DFT results

At the r²SCAN+rVV10 level, SnCdK2S4 in C2 shows a theoretical largest energy gap near the Fermi level of 2.375 eV and a theoretical energy of the lowest unoccupied state relative to the highest occupied state of 2.375 eV. When SnCdK2S4 (monoclinic) is measured, the band gap is 2.2 eV.

According to r2SCAN, Br substituting for Se in CdZn4S4Se in I-4m2 (1 in 5) has a theoretical largest energy gap near the Fermi level of 2.106 eV and a theoretical energy of the lowest unoccupied state relative to the highest occupied state of 0.000 eV.

At the HSE06 level, Al6GaAs7 in I-4m2 shows a theoretical largest energy gap near the Fermi level of 2.057 eV and a theoretical energy of the lowest unoccupied state relative to the highest occupied state of 2.057 eV.

According to r2SCAN, a N-for-S substitution (site 4 of 4) in RbSbS2 in P-1 (1 in 16) has a theoretical largest energy gap near the Fermi level of 1.401 eV and a theoretical energy of the lowest unoccupied state relative to the highest occupied state of 0.539 eV.

According to DD-RSH-CAM, a neutral vacant Fr site in Na2FrP in Pmmn (32-atom cell) (remark: doubtful) has a theoretical largest energy gap near the Fermi level of 0.540 eV and a theoretical energy of the lowest unoccupied state relative to the highest occupied state of 0.540 eV.

According to mBEEF, Bi substituting for Te in K2TeBr4I2 in I4/m (1 in 4) (remark: doubtful: the moment doesn't fit the electron count, so bands are partly filled on this k-mesh) has a theoretical largest energy gap near the Fermi level of 1.960 eV and a theoretical energy of the lowest unoccupied state relative to the highest occupied state of 0.000 eV.

According to HSEsol, neutral Hg on the Te site (next to 3 Hg and 1 Zn) in ZnHg2MgTe4 in R3m (32-atom cell) has a theoretical largest energy gap near the Fermi level of 0.243 eV and a theoretical energy of the lowest unoccupied state relative to the highest occupied state of 0.243 eV.

At the DD-RSH-CAM level, Ag substituting for Zn (site 1 of 2) in BeZn3O4 in Pmn21 (1 in 12) (remark: doubtful) shows a theoretical largest energy gap near the Fermi level of 2.666 eV.

At the HSE06 level, Fe3LaB4O12 in R32 (remark: not the ground state) shows a theoretical largest energy gap near the Fermi level of 3.558 eV, a theoretical energy of the lowest unoccupied state relative to the highest occupied state of 3.558 eV and a maximum local spin moment of 4.209 μ_B.

At the r2SCAN level, an As-for-S substitution in a sheet of MnS2 (1 in 24) (remark: doubtful: the moment doesn't fit the electron count, so bands are partly filled on this k-mesh) shows a theoretical largest energy gap near the Fermi level of 0.434 eV and a theoretical energy of the lowest unoccupied state relative to the highest occupied state of 0.000 eV.

At the HSE06 level, a neutral vacant O site (next to 2 In and 1 Ta) in TaInO4 in I4_1md (24-atom cell) shows a theoretical largest energy gap near the Fermi level of 2.545 eV and a theoretical energy of the lowest unoccupied state relative to the highest occupied state of 2.545 eV.

According to PBEsol, a Br-for-F substitution (next to 2 Cu) in HgCuF5 in P-1 (1 in 20) has a theoretical largest energy gap near the Fermi level of 1.333 eV and a theoretical energy of the lowest unoccupied state relative to the highest occupied state of 0.169 eV.

According to DSH, a Gd-for-Ca substitution in cubic pyrochlore Ta2Ca2O7 (1 in 8) (remark: doubtful: the k-mesh, or the interpolation on it, may be too coarse) has a theoretical largest energy gap near the Fermi level of 3.928 eV and a theoretical energy of the lowest unoccupied state relative to the highest occupied state of 0.669 eV.

According to HSE06, neutral Ag on the Se site (next to 1 Ag, 2 Na and 3 Y) in AgY2NaSe4 in P2/m (32-atom cell) has a theoretical largest energy gap near the Fermi level of 2.264 eV and a theoretical energy of the lowest unoccupied state relative to the highest occupied state of 0.000 eV.

According to HSE06, a B-for-Si substitution in Ag2MgSiSe4 in I-42m (1 in 4) has a theoretical largest energy gap near the Fermi level of 1.619 eV and a theoretical energy of the lowest unoccupied state relative to the highest occupied state of 0.000 eV.

According to HSE06, Ti substituting for Ba in BaZrO3 in I4/mcm (1 in 6) has a theoretical largest energy gap near the Fermi level of 2.727 eV, a theoretical energy of the lowest unoccupied state relative to the highest occupied state of 1.720 eV, a total spin moment per cell of 2 μ_B and a maximum local spin moment of 1.395 μ_B. As measured, undoped BaZrO3 (Pm-3m) has a band gap of 4.97 eV (powder, 295 K, diffuse reflectance).